Simulation summary

β-Al2TiO5 [Cmcm], Mn(Ti), 1 in 6; HSE06; a 3.596 angstrom; b 9.319 angstrom; length of lattice vector c 9.584 angstrom; mean dopant-site bond length (CN = 6) 1.907 angstrom; relative change in volume per atom -0.630 %
monoclinic LiPbBr3 [P2_1/m]; r2SCAN; a 7.146 angstrom; b 4.450 angstrom; length of lattice vector c 10.29 angstrom
orthorhombic ZrNiSi [Pnma]; r2SCAN; a 6.467 angstrom; b 3.799 angstrom; length of lattice vector c 7.252 angstrom [measured: a = 6.47, b = 3.815, c = 7.263 Å (quoted from experiment, on the paper's own axes)]
hexagonal Sc2Ni12P7 [P-6]; r2SCAN; a 8.919 angstrom; length of lattice vector c 3.575 angstrom [measured: a = 9.074, c = 3.592 Å (295 K, diffraction)]
TaSi7C8 [R3m], N substituting for C (site 7 of 8), 3.12% N; r2SCAN; a 3.105 angstrom; length of lattice vector c 62.01 angstrom; mean dopant-site bond length (CN = 4) 1.945 angstrom; relative change in volume per atom -0.287 %
trigonal Sn4PtS10 [P-3m1], Sb(S) (site 3 of 5), 1 in 30; r2SCAN+D3(BJ); a 3.641 angstrom; length of lattice vector c 29.27 angstrom; mean dopant-site bond length (CN = 3) 2.891 angstrom; relative change in volume per atom 1.410 %
cubic Cs2SiF6 [Fm-3m], Al(Si), 1 in 4; r2SCAN; a 8.905 angstrom; mean dopant-site bond length (CN = 6) 1.798 angstrom; relative change in volume per atom 0.680 %
orthorhombic NbPt7 [Fmmm]; r2SCAN; a 5.610 angstrom; b 5.611 angstrom; length of lattice vector c 15.80 angstrom; density ρ 19.48 g cm⁻³; average nearest-neighbor distance 2.766 angstrom; avg. distance from Nb to its 12 NNs 2.772 angstrom
monoclinic BaPt2P3 [P2_1/c], Ag(Pt) (site 2 of 3), 1 in 8; r2SCAN; a 8.482 angstrom; b 5.804 angstrom; length of lattice vector c 11.68 angstrom; mean dopant-site bond length (CN = 4) 2.507 angstrom; relative change in volume per atom 0.942 %
rhombohedral RbTlI2 [R3m]; HSE06; a 5.040 angstrom; length of lattice vector c 26.37 angstrom; density ρ 4.670 g cm⁻³; average nearest-neighbor distance 3.608 angstrom; minimum distance between any two atoms 3.571 angstrom
tetragonal Rb2ZnGeSe4 [I-42m], Li(Zn), 1 in 4; r2SCAN; a 8.259 angstrom; length of lattice vector c 6.699 angstrom; mean dopant-site bond length (CN = 4) 2.651 angstrom; relative change in volume per atom 0.316 %
orthorhombic Nb5Al [Cmmm]; r2SCAN; a 4.502 angstrom; b 13.68 angstrom; length of lattice vector c 3.438 angstrom; density ρ 7.708 g cm⁻³; average nearest-neighbor distance 2.809 angstrom; minimum distance between any two atoms 2.783 angstrom
tetragonal HfTaNbC3 [P4mm]; r2SCAN; a 3.204 angstrom; length of lattice vector c 13.54 angstrom
ZrNb2P [Cmcm]; r2SCAN; a 3.538 angstrom; b 9.979 angstrom; length of lattice vector c 8.022 angstrom
BiSbTe3, 2D slab; r2SCAN; a 4.344 angstrom; b 7.544 angstrom; distance between the outermost atomic planes 7.483 angstrom
Zn2SeMoO7 [P21], N substituting for O (site 6 of 7), 1 in 28; HSE06; a 5.157 angstrom; b 8.493 angstrom; length of lattice vector c 7.355 angstrom; average distance from the dopant atom to the nearest neighboring atom 1.867 angstrom; relative change in volume per atom 0.381 %